At the r²SCAN, for the best-conducting or the mean polarisation level, Y2Mo3Pb4 (space group Immm, orthorhombic) (remark: above a zero of ε1 at 0.61 eV that is too damped to count) shows an energy of the lowest-lying plasmon mode for the most conducting or the mean polarization of 13.20 eV.
According to r²SCAN+rVV10, Tl3SbS3 (space group R3m, rhombohedral) has a formation energy of -0.4 eV per atom.
According to isotropic Eliashberg theory in PBEsol, LuCu4Ag (space group F-43m, cubic) has an isotropic Eliashberg Tc of 0.0 K.
At the a learned potential, at 300 K with vibrations, on a structure that the potential relaxed and DFT didn't level, Zn3V2O8 (space group P4332, cubic) shows a mean atomic volume at T = 300 K from a machine-learned force field with lattice vibrations of 11.21 Å³ per atom.
At the hybrid DFT (HSE06) level, B-Ta2O5 (space group C2/c, monoclinic) shows a theoretical E_gap of 4.8 eV. Experiment gives Ta2O5 (phase not stated) a band gap of 4.2 eV (300 K).
According to G0W0 from r²SCAN (with r²SCAN's spin-orbit coupling added), Sb(TeO3)F (space group P21) has a theoretical smallest direct gap from G0W0 with spin-orbit coupling of 5.25 eV and a smallest vertical gap minus band gap by single-shot GW including spin-orbit effects of 0.16 eV.
At the DFT (r2SCAN) level, alpha-NaFeO2-type KBiS2 shows a formation energy of -0.9 eV per atom.
According to r²SCAN+rVV10, from the Fermi surface, PrPd2In (space group P63/mmc, hexagonal) has a ⟨ħω_p⟩ of 4.80 eV.
According to r²SCAN+rVV10, LuIrGe (space group Pnma, orthorhombic) has an atomic volume of 18 Å³ per atom. As measured, it has a volume of 17.65 Å³/atom (diffraction).
According to DFT (PBEsol), Li3BiBrCl5 (space group P1, triclinic) has an atomic volume of 23 Å³ per atom.
At the an independent-particle absorption spectrum (r²SCAN+rVV10, shifted to HSE06's gap) level, K3NaAu2As2 (space group P21/m) (gap: HSE06, wavelength: 1550, thickness: 500) shows a theoretical energy of the absorption threshold above the fundamental gap of 0.37 eV, a spread in the absorption edge across light polarizations of 0.58 eV, an abs. coeff. (1550 nm) of 0.00 per μm, a maximum theoretical power conversion efficiency (PCE) of a solar absorber layer 500 nm thick of 23.8 %, a refractive index at 1550 nm of 2.91 and a Δn(1550 nm) of 0.869.
At the DFT (r2SCAN) level, WMnP (space group Pnma, orthorhombic) shows a mass density of 11.87 g/cm3, an energy relative to competing phases of 107 meV atom⁻¹, a cohesive energy of 5.17 eV per atom and an electronic density of states at the Fermi level N(EF) of 0.42 per eV per atom.
According to hybrid DFT (HSE06), LiHF2 (space group R-3m, rhombohedral) has a theoretical direct gap Eg^dir of 10.72 eV.
At the DFT (r2SCAN) level, MgAlF5 (space group C2/c, monoclinic) shows a high-frequency dielectric constant ε∞ of 1.93.
At the PBEsol, quasi-harmonic to first order level, MgRhB4 (space group Cmmm, orthorhombic) shows an average linear thermal expansion coefficient at 300 K (PBEsol) of 7.4 ppm/°C, an average linear thermal expansion coefficient from 300 to 1000 K calculated with PBEsol of 9.4 ppm/°C, a Grüneisen γ (PBEsol, 300 K) of 1.52 and a (∂P/∂T)_V at 300 K from PBEsol of 4.52 MPa/K.
According to PBEsol with the coupling to phonons, SrPdN (space group P42/mmc) has a Sommerfeld coefficient of 2.99 mJ/(mol K²).